Simulation summary

GGA-PBE run on AgAu2CuSn2 (space group Immm), +0.75% uniaxial strain along [001] finished: D(E) averaged from about 0.2 eV below to about 0.2 eV above E_F = 0.357 states/eV per atom
GGA-PBE run on NbS4W, 2D form, +4% biaxial strain in its plane finished: D(E) averaged from about 0.2 eV below to about 0.2 eV above E_F = 0.398 states/eV per atom, E_strain = 43.41 meV per atom, mean in-plane 2D stress (positive = tensile) = 5.329 N/m
r²SCAN run on O6Sr2TiZr (space group Pmm2), at 6 GPa (remark: doubtful) finished: harmonic mean of the directional hole effective masses = 1.311 mₑ
GGA-PBE run on B2 PtTi finished: mass density = 12.57 g/cm^3, mean nearest-neighbour distance = 2.752 Å, lattice parameter a = 3.178 Å, mean distance between the platinum site and the 8 closest atoms = 2.752 Å; vs lab value: a = 3.192 Å (B2)
GGA-PBE run on La2NP (space group P4/mmm) finished: mass density = 5.694 g/cm^3, mean nearest-neighbour distance = 2.862 Å, lattice parameter a = 4.047 Å, lattice constant c = 5.747 Å, mean distance between the lanthanum site and the 6 closest atoms = 2.866 Å
GGA-PBE run on matlockite-type BrFPb, on the lattice of PbFCl finished: mean nearest-neighbour distance = 2.742 Å, mean distance between the bromine site and the 13 closest atoms = 3.364 Å
MACE-MPA-0 (machine-learned potential) run on ordered Ta0.5Nb0.5B (space group R-3m) finished: Hill shear modulus = 191.7 GPa, Young's modulus (Voigt–Reuss–Hill average) = 470.8 GPa, elastic stiffness constant C11 = 526.5 GPa, elastic stiffness constant C12 = 142.5 GPa, elastic stiffness constant C13 = 193.8 GPa, elastic stiffness constant C33 = 482.1 GPa
r2SCAN+rVV10 run on gold dioxide (space group Fmmm), -3% biaxial strain in the (001) plane finished: average volume per atom = 15.2 Å³ per atom
r²SCAN run on ordered W0.5Mo0.5O3, 2D form (remark: doubtful) finished: VBM depth below vacuum = 8.56 eV
PET-OMat-S+D3(BJ) (machine-learned potential) run on silicon dioxide (space group I-4m2), +0.75% biaxial strain in the (100) plane finished: E_strain = 0.867 meV per atom, mean in-plane stress (negative in compression) = 0.891 GPa
PBE+D3(BJ) run on matlockite-type bismuthyl iodide, -0.8% biaxial strain in the (001) plane finished: calculated band gap = 1.67 eV; vs lab value: unstrained BiOI (P4/nmm): band gap = 1.89 eV (298 K, indirect, optical absorption)
GGA-PBE run on CO6Si2 (space group C222) finished: average volume per atom = 11.8 Å³ per atom
LDA run on CdPbSe2 (space group P4mm), at 4 GPa finished: D(E) averaged from about 0.2 eV below to about 0.2 eV above E_F = 0.209 states/eV per atom, ⟨v_F⟩ = 4.357 10⁵ m/s
SCAN run on bismuth disulfide (space group C2/m) finished: CBM effective mass = 0.36 mₑ
LDA run on Cd3Se2Te (space group Imm2) finished: average volume per atom = 29.4 Å³ per atom
GGA-PBE run on cubic perovskite SrNbO3 (space group Pm-3m), -2.4% biaxial strain in the (001) plane finished: mean in-plane stress (negative in compression) = -9.948 GPa
SevenNet-l3i5 (machine-learned potential) run on AlCLa3 (space group Pm-3m), +1.2% shear strain between [110] and [001] finished: E_strain = 0.280 meV per atom, τ_shear = 0.265 GPa
r²SCAN run on Co2Ge3Sc3 (space group Cmcm), -2% biaxial strain in the (001) plane finished: average volume per atom = 15.9 Å³ per atom; vs lab value: unstrained Co2Ge3Sc3 (Cmcm): volume = 16.76 Å³/atom (diffraction)
r2SCAN+SOC run on PbPtSeTe (space group P4/mmm) (remark: doubtful) finished: ⟨v_F⟩ = 8.839 10⁵ m/s
GGA-PBE run on B5InP6 (space group Amm2) (remark: doubtful: it includes the strain energy of another functional's geometry) finished: heat of formation = 0.30 eV/atom
GGA-PBE run on AlAsIn2N2 (space group Pm) finished: D(E) averaged from about 0.4 eV below to about 0.4 eV above E_F = 0.113 states/eV per atom
GGA-PBE run on AlPtW6 (space group Pm-3), +1.5% biaxial strain in the (001) plane, other dimensions held finished: calculated band gap = 0.00 eV
LDA run on TaP (space group I41md) finished: average volume per atom = 15.2 Å³ per atom
PET-OMat-S (machine-learned potential) run on beta-diniobium nitride, -3.6% biaxial strain in the (0001) plane, other dimensions held finished: E_strain = 63.20 meV per atom, mean in-plane stress (negative in compression) = -22.55 GPa
PBE+D3(BJ) run on ordered SnS1.75Se0.25 (space group Pm), +1.5% uniaxial strain along [100] finished: average volume per atom = 23.1 Å³ per atom
SevenNet-l3i5+D3(BJ) (machine-learned potential) run on In6TeSSe4 (space group Cm), -2.4% biaxial strain in the (001) plane finished: E_strain = 5.076 meV per atom, mean in-plane stress (negative in compression) = -1.243 GPa
SCAN run on InLa2O6Ti (space group R-3) finished: largest atomic spin magnetic moment = 0.776 μ_B
GGA-PBE run on HfTi4Fe24 (space group I-43m) finished: largest atomic spin magnetic moment = 2.270 μ_B
GGA-PBEsol run on AlTaO4 (space group Cmmm) finished: calculated lowest direct bandgap = 1.600 eV
r²SCAN run on gallium antimonide (space group P4/nmm), on the lattice of AlSb (remark: doubtful) finished: D(E) averaged from about 0.2 eV below to about 0.2 eV above E_F = 0.427 states/eV per atom, ⟨v_F⟩ = 9.117 10⁵ m/s
HSE06 run on CeOSe (space group F-43m), on the lattice of CeOS finished: calculated band gap = 2.23 eV
SevenNet-l3i5 (machine-learned potential) run on GeMn2O4 (space group Fd-3m) (remark: not the ground state) finished: Hill shear modulus = 52.10 GPa, Young's modulus (Voigt–Reuss–Hill average) = 140.9 GPa, elastic stiffness constant C11 = 212.4 GPa, elastic stiffness constant C12 = 132.6 GPa, elastic stiffness constant C44 = 62.29 GPa